Computed values

Q: What does rSCAN give for Ca2PtRhSi2 (P21/m) (-0.75% biaxial strain in the (001) plane)?
A: The electronic density of states near the Fermi level (within about 0.4 eV) is 0.523 states/eV per atom.

Task: estimate the r²SCAN result for Pd8Fe (#139) (ferromagnetic (001) planes stacked antiferromagnetically).
Answer: electronic density of states near the Fermi level (within about 0.4 eV) 1.033 states/eV per atom, maximum local spin moment 3.584 Bohr magnetons and energy relative to the ferromagnetically initialized state 107.3 meV per Fe atom

Q: What does optB88-vdW give for NbZr5C5 (#12) (ε_[001] = +1.5%, uniaxial)?
A: The electronic density of states near the Fermi level (within about 0.4 eV) is 0.344 states/eV per atom.

Q: What does vdW-DF-C09 give for Sn2TiWSe8 (#12) (under biaxial strain of -1% in the (001) plane) (remark: doubtful: the average over energy may be far from the value at the Fermi level itself, and can even change the other way)?
A: The electronic density of states near the Fermi level (within about 0.4 eV) is 0.510 states/eV per atom.

Task: estimate the SOGGA result for Ta2NbW5 (Fmm2).
Answer: electronic density of states near the Fermi level (within about 0.4 eV) 0.520 states/eV per atom and relative energy E_rel (reference: I4/mmm ordering) 6.665 meV atom⁻¹

Task: estimate the GGA-PBEsol result for Ru3AgNi2Pt2 (#1) (remark: doubtful: it relaxed to a cell whose proportions differ from the given one's by over 8%).
Answer: electronic density of states near the Fermi level (within about 0.4 eV) 1.352 states/eV per atom and relative energy E_rel (reference: I4mm ordering) -33.73 meV atom⁻¹

Q: What does GGA-PBEsol give for AlCuSe2 (#31)?
A: The electronic density of states near the Fermi level (within about 0.4 eV) is 0.042 states/eV per atom and the relative energy E_rel (reference: I-42d ordering) is 74.62 meV atom⁻¹.

Q: What does HSE06+D3(BJ) give for Sn3HfS5Te3 (#156)?
A: The electronic density of states near the Fermi level (within about 0.4 eV) is 0.145 states/eV per atom.

Q: What does GGA-PBEsol give for Al2Nb4BC (#149)?
A: The electronic density of states near the Fermi level (within about 0.4 eV) is 0.352 states/eV per atom.

Task: estimate the GGA-PBEsol result for Y3Ni3Sn (Cmcm).
Answer: electronic density of states near the Fermi level (within about 0.4 eV) 0.811 states/eV per atom, VRH shear modulus G 29.33 GPa, polycrystalline Young's modulus (Hill) 79.70 GPa, Poisson's ratio (Hill) 0.359, longitudinal sound speed in the polycrystalline material 4.401 km/s and v_t (polycrystal) 2.066 km/s

Task: estimate the HSE result for Au4V (#12) (under biaxial strain of +2% in the (100) plane).
Answer: electronic density of states near the Fermi level (within about 0.4 eV) 0.233 states/eV per atom, maximum local spin moment 2.567 Bohr magnetons, strain energy 5.847 meV atom⁻¹ and half-trace of the in-plane stress tensor (compression negative) 2.711 GPa
When unstrained Au4V (I4/m) is measured, the ordered moment is 1 μB (for V, pulsed-field magnetization).

Q: What does r²SCAN give for La4Zn4Al3In (Pm) (-2.25% uniaxial strain along [100], other dimensions held)?
A: The electronic density of states near the Fermi level (within about 0.4 eV) is 0.514 states/eV per atom, the strain energy is 4.135 meV atom⁻¹ and the uniaxial stress (tension positive) is -2.607 GPa.

Q: What does r²SCAN give for CoMo2Ti (#44) (ferromagnetic alignment)?
A: The electronic density of states near the Fermi level (within about 0.4 eV) is 0.721 states/eV per atom, the spin polarization near E_F is 6.42 % and the maximum local spin moment is 1.584 Bohr magnetons.

Q: What does LDA give for Al2Mg3Co6Si (#71)?
A: The electronic density of states near the Fermi level (within about 0.4 eV) is 0.687 states/eV per atom.

Task: estimate the GGA-PBEsol result for Ga5Mn2Sc (#139) (spin-polarized, FM).
Answer: electronic density of states near the Fermi level (within about 0.4 eV) 0.427 states/eV per atom, spin polarization near E_F -12.97 % and maximum local spin moment 2.189 Bohr magnetons

Q: What does WC give for Ru2Ag2Co (R3m) (spins up-up-down)?
A: The electronic density of states near the Fermi level (within about 0.4 eV) is 0.939 states/eV per atom, the spin polarization near E_F is -6.42 %, the maximum local spin moment is 1.649 Bohr magnetons and the relative energy vs. the run started with all spins parallel is -1.852 meV per Co atom.

Q: What does r²SCAN give for Sr3Fe2O4F2 (I4/mmm)?
A: The electronic density of states near the Fermi level (within about 0.4 eV) is 0.273 states/eV per atom, the spin polarization near E_F is -71.56 %, the VRH shear modulus G is 40.51 GPa, the polycrystalline Young's modulus (Hill) is 107.0 GPa, the C11 is 184.2 GPa and the C12 is 84.03 GPa.

Task: estimate the TM result for AgSc3CdMg (#139) (under biaxial strain of -1% in the (110) plane).
Answer: electronic density of states near the Fermi level (within about 0.4 eV) 0.972 states/eV per atom

Task: estimate the HSE result for AuPd3Lu (#1) (P1 site ordering, fraction of unlike pairs = 39%).
Answer: electronic density of states near the Fermi level (within about 0.4 eV) 0.376 states/eV per atom

Q: What does GGA-PBEsol give for orthorhombic LaTiO3 (Pnma)?
A: The electronic density of states near the Fermi level (within about 0.4 eV) is 0.459 states/eV per atom.

Task: estimate the GGA-PBEsol result for HgNa (#63) (P = 3 GPa).
Answer: electronic density of states near the Fermi level (within about 0.4 eV) 0.369 states/eV per atom

Q: What does LDA give for HfZr3Co4Pd4In4 (P-43m)?
A: The electronic density of states near the Fermi level (within about 0.4 eV) is 0.809 states/eV per atom, the spin polarization near E_F is -9.36 % and the maximum local spin moment is 0.590 Bohr magnetons.

Q: What does r2SCAN+SOC give for FeO (#139) (in the FeN lattice)?
A: The electronic density of states near the Fermi level (within about 0.4 eV) is 1.097 states/eV per atom, the maximum local spin moment is 3.551 Bohr magnetons and the largest magnitude of the atomic orbital moment μ_L is 0.073 Bohr magnetons.
In experiments on FeO (Fm-3m), the ordered moment is 4.03 μB (for Fe, for the composition Fe₀.₉₉O, at 8 K, by neutron diffraction, on a powder).

Task: estimate the HISS result for Al6PtCo3Ru2 (#123).
Answer: electronic density of states near the Fermi level (within about 0.4 eV) 0.232 states/eV per atom, spin polarization near E_F -7.52 % and maximum local spin moment 1.780 Bohr magnetons